Computed values

the lithium strontium germanide LiSr₂Ge₃ (space group Pnnm) (under uniaxial strain of -2% in the [010] direction) was studied in MACE-MPA-0 (machine-learned potential), where its volume equals 25.2 Å³/atom.
intermetallic TaMo₃ (space group Cmmm) was studied in GGA-PBE, where its volume equals 16.3 Å³/atom.
GaAl2N3 (space group Cm) (-1% biaxial strain in the (001) plane) was studied in GGA-PBE, where its volume equals 10.9 Å³/atom.
low quartz (silica) (-1% (0001) biaxial strain) was studied in Vashishta (force field), where its volume equals 12.4 Å³/atom. As measured, unstrained SiO2 (P3221) has a volume of 12.58 Å³/atom (298 K, diffraction).
Within GGA-PBE, O₆Te₂TiZr₃ (space group Pm) is found to have a volume of 17.3 Å³/atom.
Within r²SCAN, the gadolinium ruthenium germanide GdRu₂Ge₂ (space group I4/mmm) is found to have a volume of 17.9 Å³/atom.
orthorhombic lanthanum titanium trioxide (space group Pnma) was studied in PET-OMat-S (machine-learned potential), where its volume equals 12.6 Å³/atom. Measurements on LaTiO3 (Pnma) find a volume of 12.52 Å³/atom (diffraction).
the indium gallium aluminum antimonide In₃GaAl₂Sb₆ (space group P-4m2) (+2% (001) biaxial strain) was studied in r²SCAN, where its volume equals 32.7 Å³/atom.
wurtzite indium nitride (space group P6₃mc) (-1.5% (11-20) biaxial strain) was studied in PW91, where its volume equals 15.8 Å³/atom. In experiments on unstrained InN (P63mc), the volume is 15.39 Å³/atom (diffraction).
Within PET-OMat-S (machine-learned potential), Ge₂S₅Sb₂ (space group Cm) is found to have a volume of 24.3 Å³/atom.
the gold manganese vanadium oxide AuMnV₂O₇ (space group C2) was studied in GGA-PBE, where its volume equals 13.4 Å³/atom.
Within r²SCAN, LiSbWO6 (space group Imma) is found to have a volume of 14.8 Å³/atom.
Within RPBE, SiC (silicon carbide) (space group Pmma) (at 4 GPa) is found to have a volume of 10.7 Å³/atom. As measured, SiC (R3m) at ambient pressure has a volume of 10.33 Å³/atom (diffraction).
Within GGA-PBE, TaNb2Mn3Co6 (space group P63mc) is found to have a volume of 12.5 Å³/atom.
Within PET-MAD-S 1.6 (machine-learned potential), the lanthanum vanadium molybdenum nitride La₂VMoN₄ (space group P-6m2) (+3% (0001) biaxial strain) is found to have a volume of 13.0 Å³/atom.
Within DFT-LDA, intermetallic Ni₃Sn₄ (space group C2/m) (-1% (100) biaxial strain) is found to have a volume of 16.9 Å³/atom. Experimentally, unstrained Ni3Sn4 (C2/m) has a volume of 17.86 Å³/atom (diffraction).
Within MACE-MPA-0 (machine-learned potential), monoclinic strontium zinc tungstate (-2% (001) biaxial strain) is found to have a volume of 12.9 Å³/atom. Experiment gives unstrained Sr2ZnWO6 (P21/c) a volume of 12.52 Å³/atom (diffraction).
Within Tersoff (force field), silicon-III is found to have a volume of 18.3 Å³/atom. Experiment gives it a volume of 18.26 Å³/atom (diffraction).
Within GGA-PBEsol, intermetallic Fe₂MnPt₃Ni₂ (space group Pmmm) is found to have a volume of 12.9 Å³/atom.
Within GGA-PBE, awaruite (FeNi₃) (under uniaxial strain of +0.5% in the [111] direction) is found to have a volume of 11.1 Å³/atom. In the lab, unstrained FeNi3 (Pm-3m) shows a volume of 11.14 Å³/atom (diffraction).
MnCrP8 (space group C2) was studied in PET-OMat-S (machine-learned potential), where its volume equals 14.6 Å³/atom.
BGaP₂ (space group P-4m2) was studied in PET-OMat-S (machine-learned potential), where its volume equals 15.9 Å³/atom.
1T-palladium ditelluride (at 3 GPa) was studied in rVV10, where its volume equals 25.1 Å³/atom. When PdTe2 (P-3m1) at ambient pressure is measured, the volume is 23.90 Å³/atom (113 K, diffraction).
Within GGA-PBEsol, CN₃V₂W₂ (space group Pmm2) (-1% (001) biaxial strain) is found to have a volume of 9.2 Å³/atom.
the manganese tin titanium oxide MnSnTi₂O₆ (space group R3) was studied in GGA-PBEsol, where its volume equals 11.3 Å³/atom.
AgNSe₂ (space group Imm2) was studied in optB88-vdW, where its volume equals 20.8 Å³/atom.
Within PET-OMat-S (machine-learned potential), the hafnium titanium oxide HfTi₃O₈ (space group Pm) is found to have a volume of 18.0 Å³/atom.
Within GGA-PBEsol, GeSb₂Se₂Te₂ (space group R-3m) (-3% (0001) biaxial strain) is found to have a volume of 25.7 Å³/atom.
Within DFT-LDA, the magnesium mercury zinc sulfide MgHgZnS₃ (space group P3m1) (-2.4% (0001) biaxial strain) is found to have a volume of 21.0 Å³/atom.
Within MACE-MPA-0+D3(BJ) (machine-learned potential), spinel cadmium thioaluminate (space group Fd-3m) is found to have a volume of 19.2 Å³/atom. As measured, CdAl2S4 (I-4) has a volume of 22.82 Å³/atom (diffraction).
MnNi3Al2 (space group P4/mmm) was studied in GGA-PBEsol, where its volume equals 11.8 Å³/atom.
the sodium chromium oxide NaCr₁₁O₁₇ (space group R3m) was studied in PBE+U, where its volume equals 12.9 Å³/atom.